Computed values

(010)-oriented Ta3CN2 surface in Amm2, no. 38, 13.8 Å slab; DFT-r2SCAN; WF: 4.50 eV
Y2ScInGa2N6 in Cm; DFT-PBEsol; m_e*: 0.19 m_e
α-GeSe in Pnma, no. 62, sheet, number of layers: 3; HSE06@PBE; calculated minimum direct energy gap: 1.435 eV; vs observed: GeSe (Pnma): smallest direct gap = 1.52 eV (nanostructure, 4 layers, diffuse reflectance)
(100)-oriented KNa2AsO4 surface in I-42m, no. 121, 8.6 Å slab; DFT (LDA) (remark: doubtful: it includes the strain energy of another functional's geometry); E_surf: 0.73 J m-2
Ag2Cd in P6_3/mmc, no. 194; DFT-PBE; D_calc: 9.082 g/cm³; average nearest-neighbor distance ⟨d_NN⟩: 2.874 angstrom; lattice constant a: 5.647 angstrom; c: 8.692 angstrom; mean bond length at the Ag site for 6-fold coordination: 2.784 angstrom
AlN, sheet; DFT-PBEsol; average two-dimensional elastic modulus E_2D: 112.8 N/m
fluorite CaF2, neutral fluorine vacancy, 48-atom simulation cell; DFT-PBEsol; net spin magnetization integrated over the cell: 1 μB; largest single-site spin moment (m_max): 0.030 μB
InGaAsP in Pmc2_1, no. 26; DFT-PBE; volume per atom: 25.0 Å³ per atom